Computed values

| Compound | Space group | Theory | Remark | Result | measured |
|---|---|---|---|---|---|
| 9R-silicon carbide | - | HSE | - | frequency of the most intense IR-active phonon with the HSE06 hybrid functional 813 cm⁻¹; IR intensity of the strongest mode (HSE06) 1696 km/mol per formula unit; total IR intensity per unit volume (HSE06) 127.61 km/mol per Å³; HSE06-calculated ratio of the strongest infrared line's strength to the summed strength of all lines 65 %; ω_max(Γ) in HSE06 without LO-TO splitting 907 cm⁻¹ | SiC (3-layer polytype, F-43m): highest zone-centre phonon = 795 cm⁻¹ (Raman) |
| Th2CdZnAs2N2 | R-3m, No. 166 | HSE | - | frequency of the most intense IR-active phonon with the HSE06 hybrid functional 320 cm⁻¹; IR intensity of the strongest mode (HSE06) 4901 km/mol per formula unit; total IR intensity per unit volume (HSE06) 65.06 km/mol per Å³; HSE06-calculated ratio of the strongest infrared line's strength to the summed strength of all lines 47 %; ω_max(Γ) in HSE06 without LO-TO splitting 641 cm⁻¹ | - |
| Mg3HgO2F4 | C2/m | HSE | - | frequency of the most intense IR-active phonon with the HSE06 hybrid functional 682 cm⁻¹; IR intensity of the strongest mode (HSE06) 767 km/mol per formula unit; total IR intensity per unit volume (HSE06) 21.97 km/mol per Å³; HSE06-calculated ratio of the strongest infrared line's strength to the summed strength of all lines 24 %; ω_max(Γ) in HSE06 without LO-TO splitting 709 cm⁻¹ | - |
| Cs2MgBr2Cl2 | I4/mmm, No. 139 | HSE | with a line 94% as strong at 118 cm⁻¹ | frequency of the most intense IR-active phonon with the HSE06 hybrid functional 157 cm⁻¹ | - |